{"compound": "tetragonal Al1 Ba1 F7 Sr1", "space_group": "P4/nmm, #129", "method": "hybrid DFT (HSE06)", "theoretical E_g^dir [eV]": 8.59}
{"compound": "wurtzite manganous oxide", "method": "r2SCAN+U", "theoretical E_g^dir [eV]": 1.12}
{"compound": "cubic LaAlO3", "space_group": "Pm-3m", "method": "hybrid DFT (HSE06)", "theoretical E_g^dir [eV]": 5.02, "experimental value": "LaAlO3 (R-3c): band gap = 5.6 eV (single crystal, optical measurement)"}
{"compound": "tetragonal Al1 B1 Ba1 O5 Sr1", "space_group": "P4bm, #100", "method": "hybrid DFT (HSE06)", "theoretical E_g^dir [eV]": 4.90}
{"compound": "monoclinic Li2HfO3 (lithium metahafnate)", "space_group": "C2/c, #15", "method": "DFT (PBE)", "theoretical E_g^dir [eV]": 4.45}
{"compound": "MnFe2Se3", "space_group": "I-4m2", "method": "DFT (r2SCAN)", "theoretical E_g^dir [eV]": 0.54}
{"compound": "trigonal F5 K6 Mo1 O6 P1", "space_group": "P3m1, #156", "method": "hybrid DFT (HSE06)", "theoretical E_g^dir [eV]": 4.70}
{"compound": "tetragonal BaAl2O4 (barium aluminum oxide)", "space_group": "I-4, #82", "method": "hybrid DFT (HSE06)", "theoretical E_g^dir [eV]": 5.86, "experimental value": "BaAl2O4 (P63): optical gap = 6.5 eV (roughly, at 10 K, by ultraviolet excitation spectroscopy, on a powder)"}
{"compound": "YAP (yttrium monoaluminate)", "method": "hybrid DFT (HSE06)", "theoretical E_g^dir [eV]": 7.36}
{"compound": "tetragonal Ba1 La2 O5 Zn1", "space_group": "I4/mcm, #140", "method": "hybrid DFT (HSE06)", "theoretical E_g^dir [eV]": 4.93}
{"compound": "tetragonal Mn1 O4 Sr2", "space_group": "I4/mmm, #139", "method": "DFT (r2SCAN)", "theoretical E_g^dir [eV]": 1.20}
{"compound": "wurtzite lithium bromide", "method": "hybrid DFT (HSE06)", "theoretical E_g^dir [eV]": 6.15, "experimental value": "LiBr (Fm-3m): band gap = 7.6 eV"}
{"compound": "tetragonal Fe2TeO6 (iron(III) tellurate)", "space_group": "P42/mnm, #136", "method": "r2SCAN+U", "theoretical E_g^dir [eV]": 2.30}
{"compound": "cubic BeAl2O4 (beryllium aluminium oxide)", "space_group": "Fd-3m, #227", "method": "hybrid DFT (HSE06)", "theoretical E_g^dir [eV]": 8.64, "experimental value": "BeAl2O4 (Pnma): band gap = 9.0 eV (single crystal, 300 K, estimate from VUV reflection and luminescence excitation spectra)"}
{"compound": "Ba2CuTeO6", "space_group": "I4/mmm", "method": "DFT (r2SCAN)", "theoretical E_g^dir [eV]": 1.20}